Calculated properties

compound	space group	system	method	remark	result	measured
CaCuP	P63/mmc	(0001) in-plane biaxial strain of +0.5%	DFT (PBEsol)	-	computed band gap 0.00 eV	CaCuP (hexagonal, planar Cu-P sheets, P63/mmc): band gap 0.9 eV (film, optical transmission and reflection)
Ga3P2As	P3m1	same cell size and shape as In3P2As	PET-OMAD-S (machine-learned potential)	-	shear modulus (Hill average) 32.07 GPa; Young's modulus (Hill average) 65.41 GPa; elastic constant C11 67.33 GPa; elastic constant C12 1.89 GPa; elastic constant C13 -1.07 GPa; elastic constant C33 70.09 GPa	-
WMo	Cmme	(100) in-plane biaxial strain of +3%	CHGNet 0.3.0 (machine-learned potential)	-	energy relative to the unstrained cell 20.98 meV/atom; mean in-plane stress, positive in tension 6.388 GPa	-
Sb2O5	P21/c	-	DFT (r2SCAN)	-	volume 11.4 Å³/atom	Sb2O5 (C2/c): volume 11.37 Å³/atom (diffraction)
Sr2Fe7F18	P-1	-	PBE+U	-	lattice constant a 7.046 Å; lattice constant b 7.487 Å; lattice constant c 7.784 Å	-
HfSi3O8	R3m	-	DFT (PBEsol)	-	density 2.688 g/cm³; mean distance to the nearest neighbour 1.648 Å; lattice constant a 5.469 Å; lattice constant c 27.96 Å; mean distance from the Hf site to its 4 nearest neighbours 1.912 Å	-
Li2CrF6	P42/mnm	+0.5% strain applied along the [001] axis	DFT (PBEsol)	-	lattice constant a 4.567 Å; lattice constant c 8.870 Å; density 3.229 g/cm³; mean distance to the nearest neighbour 1.863 Å; shortest distance from Cr to its first shell of neighbours 1.817 Å; longest distance from Cr to its first shell of neighbours 1.838 Å	-
ZrTiPd2Sn2	P-4m2	at 4 gigapascals	PET-MAD-S 1.6 (machine-learned potential)	-	volume 19.9 Å³/atom	-
NaSr2SiI	P4mm	[100], [001] shear strain component = +4.5%	PET-MAD-S 1.6 (machine-learned potential)	-	energy relative to the unstrained cell 0.865 meV/atom; shear stress 0.127 GPa	-
Mn5Si3-type Y5Si3	-	-	DFT (r2SCAN)	-	lattice constant a 8.454 Å; lattice constant c 6.398 Å; density 4.435 g/cm³; mean distance to the nearest neighbour 2.945 Å; shortest distance from Y to its first shell of neighbours 2.909 Å; longest distance from Y to its first shell of neighbours 3.805 Å	a = 8.403, c = 6.303 Å, density 4.56 g/cm³ (X-ray)
CSi3	P-4m2	[100], [001] shear strain component = +6.75%	DFT (r2SCAN)	doubtful: it includes the strain energy of another functional's geometry	energy relative to the unstrained cell 26.16 meV/atom	-
AlInN2	Pmma	-	rev-vdW-DF2	-	density 4.158 g/cm³; mean distance to the nearest neighbour 1.868 Å; lattice constant a 6.995 Å; lattice constant b 3.280 Å; lattice constant c 5.910 Å; mean distance from the In site to its 3 nearest neighbours 2.051 Å	-
CaIn2ZrO6	R32	same cell size and shape as PbIn2ZrO6	DFT (r2SCAN)	-	mean electron effective mass 0.47 m_e	-
HgZnS2	P63mc	+1.5% strain applied along the [1-100] axis	Stillinger-Weber (force field)	-	volume 22.4 Å³/atom	-
ZrTa2Nb3N6	Cm	-0.75% strain applied along the [001] axis	DFT (PBEsol)	-	density of states within about 0.4 eV of the Fermi level 0.273 states/eV per atom; energy relative to the unstrained cell 0.938 meV/atom; uniaxial stress, positive in tension -3.852 GPa	-
In3GaAl2Sb6	Cm	-	PET-OMAD-S+D3(BJ) (machine-learned potential)	-	lowest optical phonon at the zone centre (negative if imaginary) 34.81 cm⁻¹	-
Mg4As2O9	P-3	at 6 gigapascals	DFT (r2SCAN)	doubtful	hole mass (harmonic mean over directions) 2.368 m_e	-
TlBiSSe	P4/mmm	-	SevenNet-l3i5 (machine-learned potential)	-	bulk modulus 51 GPa	-
LuCl3	-	2D form	DFT (r2SCAN)	-	electron affinity 2.73 eV	-
Mn2PAs	P-6m2	-	SevenNet-l3i5 (machine-learned potential)	-	formation energy -0.41 eV/atom	-
W3MoO12	P4	-3% biaxial strain in the (100) plane, other dimensions held	PET-OMat-S (machine-learned potential)	without LO-TO splitting	highest zone-center phonon frequency 1051 cm-1	-
rock-salt TiN	Fm-3m	-	MS2	-	formation energy -1.82 eV/atom	formation enthalpy -336.2 kJ/mol (B1, 298 K)
LaScAl2O6	P-3m1	-	DFT (PBE)	-	formation energy -3.11 eV/atom	-
MgAl2	Fd-3m	+1.5% biaxial strain in the (001) plane	DFT (PBEsol)	without LO-TO splitting	highest zone-center phonon frequency 429 cm-1	-
AuCu3-type LaTl3	-	-	DFT (PBE)	-	bulk modulus 44 GPa	-
tetragonal rutile SnO2	-	(001) in-plane biaxial strain of +0.5%	DFT (LDA)	-	hole mass (harmonic mean over directions) 1.412 m_e; energy relative to the unstrained cell 0.535 meV/atom; mean in-plane stress, positive in tension 1.387 GPa	-
Sn7Ge	P-43m	-	PET-OMAD-S (machine-learned potential)	-	volume 33.2 Å³/atom	-
FeCoNi2B4	Pmm2	+4.5% shear strain between [100] and [010]	DFT (PBEsol)	-	net magnetic moment 0.15 μB/atom	-
Cs2PbSe3	Cmcm	-	DFT (PBEsol)	-	formation energy -0.71 eV/atom	-
Ba4ZrTiSn2O12	I4/mmm	-	revPBE	doubtful	hole mass (harmonic mean over directions) 1.315 m_e	-
MnFe2Ni9	P4/mmm	(001) in-plane biaxial strain of -0.5%	DFT (PBEsol)	-	lattice constant a 3.478 Å; lattice constant c 10.55 Å; density 9.042 g/cm³; mean distance to the nearest neighbour 2.455 Å; shortest distance from Mn to its first shell of neighbours 2.459 Å; longest distance from Mn to its first shell of neighbours 2.496 Å	-
LaMnZn2	P4/mmm	same cell size and shape as LaMnAu2	DFT (PBEsol)	-	density of states within about 0.2 eV of the Fermi level 0.827 states/eV per atom; mean Fermi velocity 3.307 10⁵ m/s; spin polarisation near the Fermi level -20.44 %; largest spin moment on one atom 3.541 μB	-